Simulation summary

rev-vdW-DF2 gives titanium diselenide (P-3m1) (at the lattice parameters of SnSe$_2$) (remark: doubtful) a density of states N(E) averaged over approximately E$_F$ ± 0.2 eV of 0.322 states/eV per atom.

HSE06@PBE predicts that ordered WSe$_{1.75}$Te$_{0.25}$ (P3m1) (-1.2% equibiaxial strain in (0001)) has a calculated E$_g$^dir of 1.777 eV.

PET-OMAD-S (machine-learned potential) predicts that In$_6$Al$_2$N$_7$As (Cm) (shear strain of +1.12% between the [001] and [010] directions) has an E$_{strain}$ of 0.262 meV atom⁻¹ and a shear stress τ of 0.470 GPa.

PBEsol gives a freestanding sheet of lead selenide (remark: without LO-TO splitting) a highest Γ-point phonon frequency of 171 1/cm.

GFN1-xTB (tight binding) predicts that rock-salt vanadium carbide (at a pressure of 12 GPa) (remark: without LO-TO splitting) has a highest Γ-point phonon frequency of 484 1/cm.

GFN1-xTB (tight binding) predicts that ordered Nb$_{0.5}$Ta$_{0.5}$MoS$_4$ (P-6m2) (remark: doubtful: it relaxed to a cell whose proportions differ from the given one's by over 8%) has a calculated electronic band gap of 0.0 eV.

optB88-vdW predicts that a freestanding sheet of platinum dioxide has a CBM depth below vacuum of 5.8 eV.

LDA gives SnTaTe4 (P-6m2) a density of states N(E) averaged over approximately E$_F$ ± 0.2 eV of 0.847 states/eV per atom.

rev-vdW-DF2 gives MgPbZnS$_3$ (magnesium lead zinc sulfide) (Imm2) a hole conductivity effective mass (directional harmonic mean) of 0.333 m_e.

PBEsol predicts that ilmenite-type ZnSnO3 (R-3) (remark: without LO-TO splitting) has a highest Γ-point phonon frequency of 606 1/cm.

PBEsol predicts that TiMoSi$_4$ (titanium molybdenum silicide) (Amm2) (+1.6% uniaxial strain parallel to [100]) has a cell parameter a of 3.631 Å, a lattice constant b of 3.435 Å, a c-axis length of 13.29 Å, a crystallographic density D$_x$ of 5.132 g/cc, an average nearest-neighbor distance ⟨d$_{NN}$⟩ of 2.499 Å and a shortest Si–X distance (X in the first shell) of 2.426 Å.

PBE gives hexagonal tungsten trioxide (P6/mmm) a C33 of 559.1 GPa and a C44 of 59.07 GPa.

PBE predicts that Li3Bi (P63/mmc) (-2.4% uniaxial strain along [0001]) (remark: without LO-TO splitting) has a highest Γ-point phonon frequency of 423 1/cm.

Experiment gives unstrained CoF2 (P42/mnm) a volume of 11.69 Å³/atom (diffraction). r2SCAN gives rutile-type cobalt(II) fluoride (-1.2% equibiaxial strain in (001)) a V/N of 11 Å^3/atom.

Experiment gives GaAl2N3 (alloy, P63mc) a band gap of 4.87 eV (film, optical transmittance and reflectance). HSE06@PBE predicts that GaAl$_2$N$_3$ (gallium aluminum nitride) (Cm) (ordering with Cm symmetry, 44% of pairs unlike) has a calculated electronic band gap of 4.7 eV.

PBEsol predicts that SnCd$_2$SeTe$_2$ (P-3m1) has a V/N of 26 Å^3/atom.

PBE+U predicts that perovskite RbMnF3 (Pm-3m) has a V/N of 16 Å^3/atom.

LDA gives Sn (Imma) a density of states N(E) averaged over approximately E$_F$ ± 0.4 eV of 0.473 states/eV per atom.

In the lab, unstrained ZrSiO4 (zircon, tetragonal, I41/amd) shows a highest zone-centre phonon of 1008 cm⁻¹ (Raman spectroscopy). rigid-ion Morse (force field) predicts that zirconium silicate (Cmmm) (at the lattice parameters of TiSiO$_4$) (remark: without LO-TO splitting) has a highest Γ-point phonon frequency of 1174 1/cm.

PBEsol gives Ir$_2$Ag$_2$AlAs (iridium silver aluminum arsenide) (P4mm) a crystallographic density D$_x$ of 11.74 g/cc, an average nearest-neighbor distance ⟨d$_{NN}$⟩ of 2.495 Å, a cell parameter a of 4.005 Å, a c-axis length of 6.193 Å and a first-shell ⟨d⟩ at the Ag site of 2.563 Å.

Stillinger-Weber (force field) gives ordered ZnSe$_{0.5}$Te$_{0.5}$ (P3m1) (shear strain of +4.5% between the [11-20] and [1-100] directions) a lowest q = 0 optical phonon frequency ν$_{opt}$ (minus sign if imaginary) of 75.06 1/cm.

r2SCAN predicts that Mn2Bi2Rh2O9 (Pbam) has a net spin moment of 0.7 μ_B/atom.

MACE-MPA-0 (machine-learned potential) predicts that LaLuAl$_2$O$_6$ (lanthanum lutetium aluminum oxide) (R32) has a ΔE$_f$ of -3.4 eV/atom.

PET-OMat-S (machine-learned potential) gives SrPtSb (strontium platinum antimonide) (P-6m2) (-0.75% equibiaxial strain in (0001)) an E$_{strain}$ of 1.426 meV atom⁻¹ and a ⟨σ$_∥$⟩ (tension positive) of -1.130 GPa.

Experiment gives unstrained InTe (Fm-3m) a volume of 29.22 Å³/atom (diffraction). PET-MAD-S 1.6+D3(BJ) (machine-learned potential) gives indium monotelluride (P6$_3$/mmc) (-2.4% equibiaxial strain in (0001)) a V/N of 34 Å^3/atom.

r²SCAN+rVV10 gives copper stannate (R32) a density of states N(E) averaged over approximately E$_F$ ± 0.2 eV of 0.500 states/eV per atom, a DOS spin polarization near E$_F$ of -100 % and a maximum spin magnetic moment on a single atom of 0.653 μ_B.

PBEsol gives Ga$_2$AlP$_3$ (gallium aluminum phosphide) (I-4m2) (+0.75% equibiaxial strain in (001)) a strain perpendicular to the (001) plane of -0.710 %.

WC gives intermetallic Al$_2$Mn (Fm-3m) a density of states N(E) averaged over approximately E$_F$ ± 0.2 eV of 0.827 states/eV per atom, a Fermi velocity averaged over the Fermi surface of 4.245 10⁵ m/s, a DOS spin polarization near E$_F$ of -38.01 % and a maximum spin magnetic moment on a single atom of 2.682 μ_B.

r2SCAN gives GaIn3O6 (R3) a V/N of 12 Å^3/atom.

r2SCAN predicts that Sc$_2$ZnSi (scandium zinc silicide) (P4/mmm) (at a pressure of 1.5 GPa) has a density of states N(E) averaged over approximately E$_F$ ± 0.2 eV of 0.593 states/eV per atom and a Fermi velocity averaged over the Fermi surface of 3.223 10⁵ m/s.

PW91 gives Mo2S3Se (P3m1) (+1.2% uniaxial strain along [1-100]) a calculated E$_g$^dir of 1.257 eV.

LDA predicts that ordered MnGeSe$_{1.5}$Te$_{0.5}$ (Pm) (-0.8% uniaxial strain parallel to [100]) has a net spin moment of 1.2 μ_B/atom.